Simulation summary

Sr6TeS4Se in C2/m was studied in SCAN (remark: doubtful), where its CBM effective mass equals 0.41 mₑ.
Co3NiCu2 in P4mm (under biaxial strain of +1% in the (001) plane, other dimensions fixed) was studied in r²SCAN, where its mean density of states in a window of roughly ±0.2 eV centred on EF equals 0.650 states/eV per atom, its DOS spin polarization near EF equals -58.44 %, its maximum atom-resolved spin moment equals 1.953 μB, its strain-induced change in total energy equals 2.691 meV/atom and its mean in-plane stress σ∥ (positive = tensile) equals 4.028 GPa.
Within PET-OMAD-S (machine-learned potential), KMgBiI6 in P312 is found to have a volume per atom of 42.7 Å³ per atom.
MgCoCuZn in Pmmm was studied in AM05 (remark: doubtful: it includes the strain energy of another functional's geometry), where its formation energy per atom equals 0.02 eV/atom.
Hf3Zr3PtSb2 in P-62m was studied in TPSS (remark: doubtful: it includes the strain energy of another functional's geometry), where its formation energy per atom equals -0.75 eV/atom.
NiFe in Pm-3m was studied in LDA (remark: doubtful), where its average electron speed at the Fermi level equals 2.370 10⁵ m/s.
Within PBEsol, Pb4MnSe2Te3 in I4mm (under biaxial strain of +2.4% in the (001) plane, other dimensions fixed) (remark: not the ground state) is found to have a maximum atom-resolved spin moment of 4.393 μB, a strain-induced change in total energy of 12.26 meV/atom and a mean in-plane stress σ∥ (positive = tensile) of 2.597 GPa.
Within r²SCAN+SOC, Ba4Pd4Li3AgZn4 in R3m is found to have a mean density of states in a window of roughly ±0.4 eV centred on EF of 0.496 states/eV per atom.
Within HSE06, Nb5CuAl4 in P4/mmm is found to have a mean density of states in a window of roughly ±0.2 eV centred on EF of 0.408 states/eV per atom.
Within PBEsol, Ti2InN in P63/mmc ((10-10) biaxial strain, ε = -0.8%) is found to have a volume per atom of 13.9 Å³ per atom.
ordered PtTaS0.5Se3.5 in P3m1 was studied in PET-OMAD-S (machine-learned potential) (remark: doubtful: it includes the strain energy of another functional's geometry), where its formation energy per atom equals -0.60 eV/atom.
Within rVV10, CCl3F3Si in C2/m (+0.8% axial strain in the [100] direction) is found to have a directional harmonic mean hole mass ⟨1/mh*⟩⁻¹ of 2.457 mₑ, a strain-induced change in total energy of 0.063 meV/atom and a longitudinal stress in uniaxial tension (+) or compression (−) of 0.123 GPa.
Within PBEsol, Sr2CuFeO3S in P4/nmm is found to have a lattice parameter a of 3.844 angstrom, a c-axis length of 15.54 angstrom, a mass density of 5.420 g/cm3 and an average nearest-neighbor distance ⟨dNN⟩ of 2.182 angstrom. As measured, it has a = 3.902, c = 15.644 Å (300 K, synchrotron powder X-ray diffraction).
BiScO3 in R3c was studied in HSE06, where its theoretical band gap equals 4.22 eV.
Within r²SCAN, MgIrAgIn in P-42m is found to have a formation energy per atom of -0.25 eV/atom.
BeCd3S2Se2 in R3m was studied in TPSSh, where its theoretical band gap equals 1.75 eV.
Ti6MoFe in I4/mmm was studied in r²SCAN, where its mean density of states in a window of roughly ±0.2 eV centred on EF equals 1.206 states/eV per atom.
ScAl3BN5 in Cm was studied in HSE06, where its mass density equals 3.405 g/cm3, its average nearest-neighbor distance ⟨dNN⟩ equals 1.790 angstrom, its lattice parameter a equals 10.01 angstrom, its b-axis length equals 3.041 angstrom, its c-axis length equals 7.524 angstrom and its ∠(a, c) of the conventional cell equals 118.3 °.
Within PET-MAD-S 1.6+D3(BJ) (machine-learned potential), spinel CdIn2O4 (pressurized to 4 GPa) is found to have a volume per atom of 13.4 Å³ per atom. In experiments on CdIn2O4 (Fd-3m) at ambient pressure, the volume is 13.75 Å³/atom (diffraction).
Within r²SCAN, Ca2TlGaN2 in P4mm is found to have a reflectance R at λ = 589 nm of 25.87 %, a real refractive index (589 nm) of 1.907, an extinction coefficient κ (λ = 589 nm) of 1.356, a real refractive index (193 nm) of 1.308 and an extinction coefficient κ (λ = 193 nm) of 1.642.
CaPO3 in R-3 was studied in SevenNet-l3i5+D3(BJ) (machine-learned potential), where its volume per atom equals 10.2 Å³ per atom.
Within r²SCAN, AgCu2Bi4 in R-3m (pressurized to 1.5 GPa) is found to have a lattice parameter a of 4.515 angstrom, a c-axis length of 28.69 angstrom, a mass density of 10.53 g/cm3, an average nearest-neighbor distance ⟨dNN⟩ of 2.788 angstrom, a shortest Bi–X distance (X in the first shell) of 2.810 angstrom and a longest center-to-vertex distance in the Bi coordination polyhedron of 3.466 angstrom.
C2F6Se in P21/m (pressurized to 3 GPa) was studied in HSE06+D3(BJ), where its theoretical smallest direct gap equals 4.294 eV.
Within MACE-MPA-0 (machine-learned potential), K2Ag2TiS4 in C2 is found to have a maximum phonon frequency at Γ (simulation cell) of 454.7 1/cm and a total energy with respect to the C222 configuration with 100% unlike-atom pairs of 81.92 meV/atom.
NbTe4 in P4/mcc ((100) biaxial strain, ε = -0.75%) was studied in N12, where its strain-induced change in total energy equals 0.752 meV/atom and its mean in-plane stress σ∥ (positive = tensile) equals -0.497 GPa.
Within r²SCAN, SrPtAg4 in P-6m2 is found to have a formation energy per atom of -0.30 eV/atom.
Within PBEsol, Rb3CoH6 in Fm-3m (+2.4% biaxial strain in the (111) plane, other dimensions held) is found to have a strong optical absorption onset E_onset at 10 μm⁻¹ of 3.707 eV, a reflectance R at λ = 589 nm of 12.18 %, a real refractive index (589 nm) of 2.072, an extinction coefficient κ (λ = 589 nm) of 0.005, a real refractive index (193 nm) of 1.318 and an extinction coefficient κ (λ = 193 nm) of 0.803.
ordered Sn1.5SiGe0.5N4 in Cm (pressurized to 2.5 GPa) was studied in HSE06, where its CBM effective mass equals 0.28 mₑ.
La2GeBr2 in P-3m1 was studied in LDA (VWN), where its theoretical smallest direct gap equals 0.335 eV.
Within HSE06, LaZrPd6 in P4/mmm (+1.5% axial strain in the [100] direction) is found to have a mean density of states in a window of roughly ±0.2 eV centred on EF of 0.160 states/eV per atom.
Within HSE06+D3(BJ), TiBrI2 in Ama2 (+3% axial strain along [010] at fixed cross-section) is found to have a maximum atom-resolved spin moment of 0.930 μB.
BaSn in P4/mmm was studied in TPSS (remark: doubtful: it includes the strain energy of another functional's geometry), where its energy difference ΔE with respect to the P63/mmc phase equals -92.62 meV/atom.